First-principles data

AlSe (R3m) by r²SCAN+rVV10 → gap slope with pressure -179 meV/GPa, computed gap slope with log volume 4.59 eV, computed least direct gap slope with log volume 0.16 eV, hydrostatic bulk modulus 25.7 GPa
Ba2MgSb2 (Cmc21) by r²SCAN+rVV10 → gap slope with pressure -38.7 meV/GPa, computed gap slope with log volume 1.24 eV, computed least direct gap slope with log volume 1.05 eV, hydrostatic bulk modulus 32.0 GPa
KYTe2 (R-3m) by r²SCAN+rVV10 → gap slope with pressure -78.0 meV/GPa, computed gap slope with log volume 2.49 eV, computed least direct gap slope with log volume 0.48 eV, hydrostatic bulk modulus 31.9 GPa
Mg3P2 (Ia-3) by r²SCAN → gap slope with pressure -15.5 meV/GPa, computed gap slope with log volume 0.96 eV, computed least direct gap slope with log volume 0.96 eV, hydrostatic bulk modulus 61.8 GPa
BaWF6 (C2/m) by r²SCAN+U → gap slope with pressure -9.2 meV/GPa, computed gap slope with log volume 0.37 eV, computed least direct gap slope with log volume 0.22 eV, log moment slope with log volume 0.02, hydrostatic bulk modulus 39.9 GPa
CsFeF4 (Pmma) by r²SCAN+U → gap slope with pressure -15.0 meV/GPa, computed gap slope with log volume 0.70 eV, computed least direct gap slope with log volume 0.70 eV, log moment slope with log volume 0.02, hydrostatic bulk modulus 46.4 GPa
Sr2CuGe2O7 (P-421m) by r²SCAN → gap slope with pressure -19.6 meV/GPa, computed gap slope with log volume 1.65 eV, computed least direct gap slope with log volume 1.63 eV, log moment slope with log volume 0.01, hydrostatic bulk modulus 84.1 GPa
zircon DyVO4 by r²SCAN (remark: 4f levels left out) → gap slope with pressure 7.4 meV/GPa, computed gap slope with log volume -1.07 eV, computed least direct gap slope with log volume -1.07 eV, hydrostatic bulk modulus 143 GPa; vs experiment: bulk modulus 140 GPa (from the elastic constants)
orthorhombic Ag2CrO4 by r²SCAN → gap slope with pressure -38.5 meV/GPa, computed gap slope with log volume 2.50 eV, computed least direct gap slope with log volume 1.58 eV, hydrostatic bulk modulus 64.9 GPa; vs experiment: bulk modulus 52 GPa (powder, 295 K, X-ray diffraction in a diamond-anvil cell to 3.5 GPa)
SrCr2(P2O7)2 (P-1) by r²SCAN+U → gap slope with pressure 38.6 meV/GPa, computed gap slope with log volume -3.01 eV, computed least direct gap slope with log volume -2.40 eV, log moment slope with log volume 0.03, hydrostatic bulk modulus 77.8 GPa
Al2Te5 (C2/m) by r²SCAN+rVV10 → gap slope with pressure -68.0 meV/GPa, computed gap slope with log volume 1.21 eV, hydrostatic bulk modulus 17.8 GPa
Ba3Lu4O9 (R3) by r²SCAN → gap slope with pressure 18.4 meV/GPa, computed gap slope with log volume -2.21 eV, computed least direct gap slope with log volume -2.21 eV, hydrostatic bulk modulus 120 GPa
C10H15N3O2 (P2/c) by r²SCAN+rVV10 → gap slope with pressure -104 meV/GPa, computed gap slope with log volume 1.27 eV, computed least direct gap slope with log volume 1.27 eV, hydrostatic bulk modulus 12.3 GPa
C16H48Si8 (P-1) by r²SCAN+rVV10 → gap slope with pressure 8.2 meV/GPa, computed gap slope with log volume -0.07 eV, computed least direct gap slope with log volume -0.38 eV, hydrostatic bulk modulus 7.9 GPa
LaMgInTe3 (Cmcm) by r²SCAN+rVV10 → gap slope with pressure -143 meV/GPa, computed gap slope with log volume 3.29 eV, computed least direct gap slope with log volume 2.56 eV, hydrostatic bulk modulus 23.0 GPa
BaLaCuSeS2 (Cmcm) by r²SCAN+rVV10 → gap slope with pressure 0.5 meV/GPa, computed gap slope with log volume -0.02 eV, computed least direct gap slope with log volume -0.62 eV, hydrostatic bulk modulus 46.7 GPa